- TiN(001)/m-HfO₂(010)/TiN(001) stack with 3.7 extra O atoms per nm², Hf atom (bonded to 6 O at 1.98 to 2.40 Å; 3.4 Å into the monoclinic HfO2(010) from the electrode's outer plane) in a stack: PBEsol ΔSCF on r²SCAN geometries (remark: atoms' shifts narrowly missed their lab check; one small model of the interface; the shift's zero is unsure by a few tenths of an eV; the frozen core made Hf's shifts 21% too large in test molecules) Hf 4f binding energy shift relative to the average in monoclinic HfO₂(010) at 3 to 5.5 Å from the metal -0.31 eV, initial-state Hf 4f CLS vs. the mean line in m-HfO₂(010) 3–5.5 Å from the metal -0.31 eV, final-state relaxation contribution to the Hf 4f XPS chemical shift from the average peak position 3 to 5.5 Å away from the metal in monoclinic HfO₂(010) 0.00 eV
- substrate-free ZrO₂ film with a thickness of 6 cation layers, cut parallel to the (010) plane of the polar Pca21 crystal, polar along c, each face carrying 1 NH₃ per 27 Å² surface cell: HSE06 on r²SCAN+rVV10 geometries (remark: not checked against measurements) surface energy (mean of both faces, relative to the crystal and free NH3 at 0 K) 0.98 J m-2, formation energy relative to monoclinic P21/c bulk and gas-phase NH₃ at 0 K 335.0 meV per cation, energy of the uncleaved crystal above the bulk monoclinic phase (space group P21/c) 62.7 meV per cation, adsorption energy per NH₃ relative to the bare film (negative if favorable) -1.287 eV
- a-InGaZnO₄ cooled at a rate of 3 × 10¹² K/s, Ga atom (bonded to 5 O at 1.86 to 2.08 Å), defect-free, melt-quenched sample 7: r2SCAN (remark: such values missed their lab check; a learned potential made the glass) C_Q(⁷¹Ga) 19.5 MHz, electric-field-gradient (EFG) asymmetry η 0.40
- BH₂N(C(CH₃)(NCH₃))(CH₃) adsorbed on the Ru(0001) surface: optB88-vdW//rev-vdW-DF2 (remark: the same calculation in rev-vdW-DF2 missed its lab check on binding energies) ΔG_ads (harmonic approximation, 200 °C, 10 Pa) -1.69 eV, ΔG_ads (harmonic approximation, 300 °C, 10 Pa) -1.35 eV, ΔG_ads (harmonic approximation, 400 °C, 10 Pa) -1.01 eV
- initially bare Ir(111), after adsorbing 11.8 Cl per nm², 0.76 nm² cell: r²SCAN+rVV10 (remark: a rebuilt layer, which a real surface needn't reach) N_broken (back bonds, per cell) 9
- gaseous Ba(triaz)2, triaz: 1,3-diisopropyltriazenido: PBE0-D3(BJ) smallest Ba-N interatomic distance, central atom to ligand 2.609 angstrom, max. Ba-N bond length (central atom to ligand) 2.653 angstrom, IAO net atomic charge on the central barium atom 1.74 e, atoms-in-molecules (AIM) charge of the central Ba atom 1.60 e
- silicon (100)-(2×1) surface passivated with one NH₂ and one H per dimer, NH₂ groups in a line on one side of the dimer row, reaction N-H* + MoO2Cl2 → N-MoO2Cl* + HCl (first ligand exchange), slab model with a 1.18 nm² lateral cell: transition-state theory on r²SCAN+rVV10 (remark: this method missed its lab check on barriers; the products lie above the transition state) log₁₀ of the rate of crossing the barrier from the gas, per free site, in s⁻¹, at p = 1 Torr and T = 400 °C 4.2, log₁₀ of the first-order rate constant for reaction from the adsorbed state, in s⁻¹, at 100 °C 6.8, log₁₀ of the first-order rate constant for reaction from the adsorbed state, in s⁻¹, at 200 °C 8.0, log₁₀ of the first-order rate constant for reaction from the adsorbed state, in s⁻¹, at 300 °C 8.7, log₁₀ of the first-order rate constant for reaction from the adsorbed state, in s⁻¹, at 400 °C 9.3
- gas-phase reaction VCl3Br → VCl3 + Br: PBE0-D3(BJ) bond dissociation energy at 298 K (as an enthalpy) 230.8 kJ mol⁻¹, reaction entropy change at 298 K, 1 bar 132 J/(mol K)
- tetragonal (P42/nmc) ZrO₂ co-doped with 12.5 at.% In and 12.5 at.% Ta (cation basis), stress-free, Zr₂₄In₄Ta₄O₆₄ SQS supercell, one configuration: r2SCAN (remark: not checked against measurements; the tetragonal cell is distorted, and is tetragonal only on average) mean electronic dielectric constant 4.97
- tetragonal La₂RhIn₈ (P4/mmm): r2SCAN cell length a 4.725 angstrom, c-axis length 12.428 angstrom [lab value: a = 4.698, c = 12.344 Å (293 K, diffraction)]
- clean α-Al₂O₃(0001) slab, surface Al atom (bonded to 5 O; 1.5 Å below the adsorbate-free surface's top heavy atom) beside intact adsorbed BCl3, θ = 0.73 nm⁻²: r²SCAN ΔSCF on r²SCAN+rVV10 geometries (remark: its lab check passed, but had no case like this; its calibration, in a metal, may not carry over; at best metastable, as a reacted form is lower; a bond of the surface opens) Al 2p3/2 binding energy (referenced to the vacuum level of the adsorbate-free surface, calibrated to one measured line) 78.98 eV
- unsupported 6-cation-layer Hf₀.₅Zr₀.₅O₂ (001) slab cleaved from the antipolar Pbca phase, indices in the a, b, c = 10.0, 5.2, 5.1 Å setting, Hf/Zr alternating plane by plane, adsorbate-free: r²SCAN on r²SCAN+rVV10 geometries (remark: not checked against measurements) surface energy (mean of both faces) 1.88 J m-2, relative energy with the bulk monoclinic (P21/c) phase set to zero 554.5 meV per cation, energy of the uncleaved crystal above the bulk monoclinic phase (space group P21/c) 41.3 meV per cation, vacuum-level difference ΔE_vac between the two sides (absolute value) 0.00 eV
- gas-phase dipolar dissociation e⁻ + RuH → Ru⁺ + H⁻ + e⁻: PBE0-D3(BJ)//ωB97X-D3(BJ) (remark: not checked against measurements; includes a large, rough spin-orbit shift; an atom's spin-orbit lowering may be too small) thermodynamic threshold energy at 0 K 9.29 eV
- hafnium-doped R3m InGaZnO₄ with a dopant concentration of 3.1×10²¹ cm⁻³ (25% of the indium sites), Ga and Zn on separate crystal planes, periodically arranged neutral dopants, cell fixed to the undoped r2SCAN one, spin-orbit interaction omitted: HSE06 on r²SCAN geometries (remark: not checked against measurements) E_V(doped) − E_V(undoped) with the host cores aligned 0.020 eV, remaining spectral weight at the top of the valence band 98 %, Hf character of the VBM 0.1 %, host-core-aligned shift of the conduction band minimum (CBM) with doping -0.147 eV, unfolded weight at the conduction band edge E_c 97 %, projection of the CBM state onto Hf 2.8 %
- 4H-silicon carbide, carbon-on-silicon antisite next to a hydrogen interstitial, 4H polytype, charge 0, spin 1/2, on the hexagonal site of Si, about Cs symmetry, nucleus: Si with 4 C at 1.88 to 1.94 Å, 3.05 Å from the atom with the most spin, mean of 2 alike: HSE06 (remark: the isotropic part lacks core polarization) eigenvalue of A(²⁹Si) closest to zero -20.5 MHz, ²⁹Si A-tensor principal component of second-largest magnitude -21.3 MHz, largest-magnitude principal component of A(²⁹Si) -25.9 MHz
- H-atom loss on electron ionization of gaseous AlH₂ (products: AlH⁺ + H + 2 e⁻): CCSD(T)//ωB97X-D3(BJ) (remark: not checked against measurements) thermodynamic threshold energy at 0 K 10.32 eV
- Σ25 (710)[001] symmetric tilt grain boundary in bcc W: PBEsol + Landauer transport (remark: the same calculation in r2SCAN missed its lab check) resistance–area product (RA) 0.637 fΩ m², R̄ 38.0 %, Landauer conductance per unit area 0.5972 ×10¹⁵ S/m²
- surface reaction CH₃CH_ads → CH₃_ads + CH_ads over Rh(111): rev-vdW-DF2 (remark: this method missed its lab check) E_a from the adsorbed reactant 0.90 eV
- otherwise H-covered Ge(110), band of the bend of GeH bonded to three Ge (4 modes per cell) at the reacting site before the step GeH3* → GeH* + H2(g) (at two bonded surface atoms (Ge-GeH3 and Ge-H)), 1.4 nm² cell: rev-vdW-DF2 (remark: not checked against measurements) per-cell infrared absorption intensity for light polarized normal to the surface 2.7 km/mol
- SiO₂ on fully relaxed (001) Si₀.₅Ge₀.₅, Si atom (bonded to 2 O at 1.62 to 1.65 Å, 1 Si at 2.28 Å and 1 Ge at 2.36 Å; 0.9 Å into the Si0.5Ge0.5 from the interface) in a stack: PBEsol ΔSCF on HSE06 geometries (remark: atoms' shifts narrowly missed their lab check; one small model of the interface; the alloy is an ordered stand-in; the frozen core made Si's shifts 12% too large in test molecules) ΔBE(Si 2p) vs. the Si₀.₅Ge₀.₅ interior mean 1.30 eV, initial-state contribution to the Si 2p core-level shift relative to the mean line inside the Si₀.₅Ge₀.₅ 0.60 eV, final-state (relaxation) component of the Si 2p chemical shift referenced to the mean peak position inside the Si₀.₅Ge₀.₅ 0.70 eV
- amorphous 1:1:4 indium-gallium-zinc oxide, Zn atom (bonded to 4 O; 2.93 Å from the defect) at interstitial H (charge +1; as a hydroxyl; nearest metals Ga at 2.5 Å, Zn at 2.5 Å, Zn at 2.5 Å, Zn at 2.6 Å and Zn at 2.9 Å): HSE06 on r²SCAN geometries (remark: such values missed their lab check; a learned potential made the glass) ⁶⁷Zn NQCC (C_Q) -17.5 MHz
- α-cristobalite SiO2(101) with 4.9 NH2 per nm², band of the Si-N stretch of NH2 bonded to Si (mixed with the motion of the slab's own bonds; 3 modes per cell) at the reacting site before the step N-H* + Hf(NEtMe)4 → N-Hf(NEtMe)3* + HNEtMe, 1.6 nm² cell: PBEsol (remark: such values missed their lab check in r2SCAN+rVV10; one of several forms of this termination) intensity-weighted mean harmonic frequency 868 cm⁻¹
- clean Mo(110), tetrakis(dimethylamido)molybdenum adsorbed on a full inhibitor layer of butanethiol (bound by BuSH → C4H9S* + ½ H2; 5.9 per nm²), cell footprint 1.54 nm², gas pressure set to 10 Pa: transition-state theory on rev-vdW-DF2//r²SCAN+rVV10 (remark: not checked against measurements; with estimated vibrations) base-10 logarithm of the equilibrium fractional coverage of the intact adsorbate at 250 °C, without reactions -11.6
- silylation channel of the gas-phase WBr₅ + Si₂H₆ reaction leading to W(SiH₃)Br₄ + SiH₃Br: PW6B95-D3(BJ)//ωB97X-D3(BJ) (remark: not checked against measurements; strong spin-orbit coupling is left out) Δ_rH(298 K) -14.9 kJ mol⁻¹